formula; symmetry; system; lab value; theory; result
TaCrN2; P4/mmm; -; -; optB88-vdW; formation energy -0.9 eV per atom
CuSn; P4/mmm; -; CuSn (P63/mmc): volume 19.33 Å³/atom (diffraction); PET-MAD-S 1.6 (machine-learned potential); average volume per atom 18 Å³/atom
Ge2Si3; R3m; +1% biaxial strain in the (0001) plane; -; PBEsol; calculated E_gap 0.4 eV
PbFBr; P4/nmm; in the PbFCl lattice; -; PBEsol; "mean nearest-neighbor separation 2.693 Å; mean Br-site bond distance (CN = 13) 3.291 Å"